First-principles data

When a 2D sheet of ordered SnS₀.₅Se₀.₅ (P2₁/m, no. 11) (2 layers) is calculated with LDA, the calculated band gap is 0.57 eV. We ran HSE06@PBE on ordered InSe₀.₇₅S₀.₂₅ (Cm, no. 8) and found that its calculated band gap is 1.03 eV. We ran GGA-PBEsol on LuAl3 (P63/mmc) and found that its calculated band gap is 0.00 eV. In the lab, LuAl3 (Pm-3m) shows a band gap of 0 eV (a metal, no gap). We ran HSE06@PBE on CuAu-ordered InGaP2 (P-4m2) and found that its calculated band gap is 1.74 eV. When InGaP2 (alloy, F-43m) is measured, the band gap is 1.9 eV (295 K). When a (112̄0)-oriented CdGeN₂ surface (P3m1, no. 156) (4.9 Å film) is calculated with GGA-PBEsol, the calculated band gap is 0.27 eV. When ordered Ge₀.₅Si₀.₅O₂ (I4̄, no. 82) is calculated with SCAN, the calculated band gap is 5.51 eV. When a (010)-oriented ordered GaAs₀.₂₅Sb₀.₇₅ surface (Cm, no. 8) (6.4 Å film) is calculated with GGA-PBEsol, the calculated band gap is 0.00 eV. Experiment gives bulk GaAs0.25Sb0.75 (alloy, F-43m) a band gap of 0.68 eV (polycrystal, 300 K, optical). When In₃Al₃Sb₅P (Cm, no. 8) is calculated with PBEsol+D3(BJ), the calculated band gap is 0.56 eV. When ordered Ge₀.₅Si₀.₅C (P6̄m2, no. 187) is calculated with rVV10, the calculated band gap is 1.53 eV. We ran PBE0@PBE on ordered CdTe₀.₂₅S₀.₇₅ (P4̄3m, no. 215) and found that its calculated band gap is 2.30 eV. We ran GGA-PBEsol on a (100)-oriented CrNbO₄ surface (I4̄m2, no. 119) (7.7 Å film) and found that its calculated band gap is 0.26 eV. Measurements on bulk CrNbO4 (alloy, P42/mnm) find a band gap of 2.39 eV (UV-vis diffuse reflectance). We ran LDA on a 2D sheet of ordered GeS₀.₅Se₀.₅ (Pmc2₁, no. 26) (1 layer) and found that its calculated band gap is 1.22 eV. Experiment gives bulk GeS0.5Se0.5 (alloy, Pnma) a band gap of 1.28 eV (optical absorption).